{"formula": "niccolite (NiAs)", "case": "pressurized to 10 GPa", "xc": "PBE", "atomic volume [Å³/atom]": 14, "expt.": "NiAs (P63/mmc) at ambient pressure: volume 14.07 Å³/atom (diffraction)"}
{"formula": "GaAl2N3", "sg": "Cm", "case": "Cm configuration, 50% heteroatomic pairs", "xc": "MACE-MPA-0 (machine-learned potential)", "relative energy taking the Cm atomic ordering with 44% unlike-species pairs as zero [meV/atom]": -3.489}
{"formula": "Hg3SeTe2", "sg": "P3m1", "xc": "LDA", "atomic volume [Å³/atom]": 32}
{"formula": "ordered SrHf0.5Ti0.5O3", "sg": "I4/m", "xc": "r2SCAN", "remark": "doubtful: it includes the strain energy of another functional's geometry", "total-energy difference E − E_P4/mmm [meV/atom]": -21.30}
{"formula": "In3AlGa2P6", "sg": "P31m", "xc": "PBE", "ρ [g/cm³]": 4.090, "mean nearest-neighbor separation [Å]": 2.433, "lattice parameter a [Å]": 6.998, "lattice constant c [Å]": 6.669, "d_avg (P site to first-shell neighbours) [Å]": 2.479}
{"formula": "L10 NiFe", "case": "-4.5% biaxial strain parallel to (001), zero out-of-plane strain", "xc": "r2SCAN", "net spin moment [μB per atom]": 1.7, "expt.": "unstrained Fe0.5Ni0.5 (alloy, Fm-3m): saturation moment per atom 1.56 μB (single crystal, 300 K, disordered, volume magnetization)"}
{"formula": "Ba2ZrPbO6", "sg": "P4/mmm", "case": "biaxial ε∥ = +1.5%, (001) plane", "xc": "PBE", "remark": "doubtful", "energy difference ΔE with respect to the unstrained lattice [meV/atom]": 5.387}
{"formula": "ordered Mg0.5Zn0.5Te", "sg": "P-4m2", "xc": "PET-MAD-S 1.6 (machine-learned potential)", "ΔHf [eV per atom]": -0.8}
{"formula": "AuAgSc2", "sg": "Fm-3m", "xc": "MACE-MPA-0 (machine-learned potential)", "atomic volume [Å³/atom]": 20}
{"formula": "TaWMo", "sg": "Fmm2", "case": "+1.5% biaxial strain in the (001) plane", "xc": "PBE", "atomic volume [Å³/atom]": 17}
{"formula": "BaCd2P2", "sg": "P-3m1", "case": "-2.4% biaxial strain in the (0001) plane", "xc": "PBE", "ε⊥ (normal to the (0001) plane) [%]": 1.558}
{"formula": "PtSn2S6", "sg": "P-3m1", "xc": "PBE+D3(BJ)", "ρ [g/cm³]": 5.549, "mean nearest-neighbor separation [Å]": 2.517, "lattice parameter a [Å]": 3.632, "lattice constant c [Å]": 16.37, "avg. NN distance at the Pt site (6 neighbors) [Å]": 2.408}
{"formula": "FeAsS", "sg": "P21/c", "case": "+4.5% shear strain between [100] and [010]", "xc": "HSE06", "calculated direct gap Eg,dir [eV]": 1.769, "expt.": "unstrained FeAsS (P21/c): band gap 0.78 eV"}
{"formula": "Ti2NbN3", "sg": "Immm", "case": "biaxial ε∥ = +2%, (100) plane", "xc": "PBE", "calculated band gap Eg [eV]": 0.0}
{"formula": "xifengite (Fe5Si3)", "case": "+2% biaxial strain parallel to (0001), zero out-of-plane strain", "xc": "PBE", "net spin moment [μB per atom]": 1.0, "expt.": "unstrained Fe5Si3 (D8_8 (Mn5Si3 type), P63/mcm): saturation moment per atom 0.606 μB (0 K)"}
{"formula": "VMo2S3Se3", "sg": "P3m1", "xc": "optB88-vdW", "net spin moment [μB per atom]": 0.1}
{"formula": "SrZr3O6", "sg": "P4/mmm", "xc": "PBEsol+U", "atomic volume [Å³/atom]": 14}
{"formula": "Al2O3", "sg": "R3m", "case": "ε_[11-20] = -1.5%, uniaxial", "xc": "rigid-ion Morse (force field)", "energy difference ΔE with respect to the unstrained lattice [meV/atom]": 1.165, "σ (uniaxial, tension positive) [GPa]": -2.955}
{"formula": "GeSi2O6", "sg": "C222", "xc": "HSE06", "calculated direct gap Eg,dir [eV]": 6.610}
{"formula": "NaPbV2F9", "sg": "C2/c", "xc": "PBE+U", "net spin moment [μB per atom]": 0.3}
{"formula": "Hf2Ag", "sg": "I4/mmm", "case": "at 1.5 GPa", "xc": "PBE", "calculated band gap Eg [eV]": 0.0}
{"formula": "CoFe2O4", "sg": "Fd-3m", "xc": "SevenNet-0 (machine-learned potential)", "atomic volume [Å³/atom]": 11}
{"formula": "rock-salt LaSb", "sg": "Fm-3m", "xc": "HSEsol", "calculated band gap Eg [eV]": 0.0, "expt.": "band gap 0 eV (NaCl type, a metal, no gap)"}
{"formula": "Al2CoCu", "sg": "P4/mmm", "case": "ε_[110] = +2.4%, uniaxial", "xc": "PBEsol", "remark": "without LO-TO splitting", "highest optical phonon frequency at Γ [cm⁻¹]": 371}